Calculated properties

Crystal	Symmetry	System	Method	Remark	Result	expt.
In2Ga2SeTe3	Fmm2	-1.5% biaxial strain in the (100) plane	DFT-r2SCAN	-	lattice constant a 7.100 Å; lattice constant b 11.58 Å; lattice constant c 11.46 Å; density 5.859 g/cm³; mean distance to the nearest neighbour 2.866 Å; shortest distance from In to its first shell of neighbours 2.617 Å	-
body-centered cubic molybdenum	-	+2.4% uniaxial strain parallel to [111]	PET-OMAD-S (machine-learned potential)	-	volume 15 Å³ per atom	unstrained Mo (Im-3m): volume = 15.58 Å³/atom (diffraction)
PtPdSi	F-43m	-1.5% uniaxial strain along [001]	PET-MAD-S 1.6 (machine-learned potential)	-	energy relative to the unstrained cell 1.703 meV/atom; uniaxial stress, positive in tension -2.533 GPa	-
Co7Si4	P-6m2	spins ferromagnetic	DFT (LDA)	doubtful: it includes the strain energy of another functional's geometry	formation energy -0.5 eV per atom	-
Sr2TiNbO6	P4/mmm	-	DFT-PBEsol	-	lattice constant a 3.963 Å; lattice constant c 7.916 Å; density 5.502 g/cm³; mean distance to the nearest neighbour 2.124 Å; shortest distance from Ti to its first shell of neighbours 1.966 Å; longest distance from Ti to its first shell of neighbours 1.982 Å	-
In2TeSe	-	sheet, +2% biaxial strain in its plane	DFT-r2SCAN	-	ionization potential 5.4 eV	-
Ge4 Ir3 La2 Mn3	P2/m	-0.75% (001) biaxial strain	DFT-PBEsol	-	volume 17 Å³ per atom	-
rhombohedral BTO	-	-1% (0001) biaxial strain	GW (G₀W₀@PBEsol)	-	theoretical smallest direct gap 4.583 eV	unstrained BaTiO3 (tetragonal, P4mm): smallest direct gap = 3.13 eV (single crystal, 298 K, from k^2 extrapolation, optical absorption edge)